Computed values

Within r2SCAN, SrV2O5 (Pmmn) is found to have a largest atom-resolved magnetic moment of 0.70 μ_B, a magnetization of 0.00 T and an energetic preference for ferromagnetism over the lowest-lying alternative ordering of -20 meV per magnetic atom.
Within r²SCAN+U, NiTeO₃ (nickel(II) tellurite) (No. 62) is found to have a largest atom-resolved magnetic moment of 1.70 μ_B, a magnetization of 0.00 T and an energetic preference for ferromagnetism over the lowest-lying alternative ordering of -24 meV per magnetic atom. Experiment gives it an ordered moment of 1.88 μB (for Ni, along b, 2.5 K, neutron powder diffraction).
Within r2SCAN, Be₃Fe (No. 221) is found to have a largest atom-resolved magnetic moment of 1.85 μ_B, a magnetization of 0.59 T, an absolute DOS spin polarization at EF of 57 % and an energetic preference for ferromagnetism over the lowest-lying alternative ordering of 184 meV per magnetic atom.
Within r2SCAN, Sr3YIr8 (R3m) (remark: the magnetic order is undecided) is found to have a largest atom-resolved magnetic moment of 0.24 μ_B, a magnetization of 0.08 T, an absolute DOS spin polarization at EF of 18 % and an energetic preference for ferromagnetism over the lowest-lying alternative ordering of 4 meV per magnetic atom.